{"compound": "iron diantimonide (FeSb2)", "space_group": "No. 140", "expt.": "FeSb2 (Pnnm): volume 20.94 Å³/atom (diffraction)", "method": "AM05", "average volume per atom [Å^3/atom]": 18.9}
{"compound": "hexagonal tungsten silicide", "expt.": "WSi2 (I4/mmm): volume 13.48 Å³/atom (diffraction)", "method": "PET-OMAD-S (machine-learned potential)", "average volume per atom [Å^3/atom]": 13.3}
{"compound": "Cu2 P1 S4", "space_group": "No. 121", "method": "r2SCAN+D3(BJ)-ATM", "average volume per atom [Å^3/atom]": 18.9}
{"compound": "A15 niobium-three-tin", "space_group": "No. 223", "expt.": "volume 18.33 Å³/atom (diffraction)", "method": "PET-OMat-S (machine-learned potential)", "average volume per atom [Å^3/atom]": 18.9}
{"compound": "AgGaTe2", "space_group": "I-42d", "system": "-1.5% biaxial strain in the (110) plane", "expt.": "unstrained AgGaTe2 (I-42d): volume 29.51 Å³/atom (diffraction)", "method": "GGA-PBEsol", "average volume per atom [Å^3/atom]": 29.3}
{"compound": "Ga6P3SbAs2", "space_group": "Cm", "method": "HSEsol", "average volume per atom [Å^3/atom]": 21.9}
{"compound": "N2 Y3", "space_group": "No. 164", "method": "HSEsol+SOC", "average volume per atom [Å^3/atom]": 17.9}
{"compound": "F1 S1 Zn1", "space_group": "No. 5", "method": "r²SCAN", "average volume per atom [Å^3/atom]": 19.8}
{"compound": "HfO2", "space_group": "C2/m", "expt.": "HfO2 (P21/c): volume 11.53 Å³/atom (diffraction)", "method": "GGA-PBEsol", "average volume per atom [Å^3/atom]": 14.3}
{"compound": "C1 N3 Zr4", "space_group": "No. 166", "system": "at 9 GPa", "method": "r2SCAN+SOC", "average volume per atom [Å^3/atom]": 11.9}
{"compound": "Hg2SnSiAs4", "space_group": "I-4", "method": "r2SCAN+rVV10", "average volume per atom [Å^3/atom]": 25.9}
{"compound": "C6 In1 Lu3 N12", "space_group": "No. 146", "method": "GGA-PBEsol", "average volume per atom [Å^3/atom]": 14.9}
{"compound": "Ti2Mo", "space_group": "Cmcm", "method": "GGA-PBEsol", "average volume per atom [Å^3/atom]": 15.9}
{"compound": "Cd1 P2 Sr2", "space_group": "No. 36", "method": "GGA-PBEsol", "average volume per atom [Å^3/atom]": 26.1}
{"compound": "H", "space_group": "Pa-3", "system": "at 3 GPa", "method": "PET-OMAD-S+D3(BJ) (machine-learned potential)", "average volume per atom [Å^3/atom]": 6.1}
{"compound": "Ba3 Be1 N2 O1", "space_group": "No. 123", "method": "HISS+SOC", "average volume per atom [Å^3/atom]": 20.4}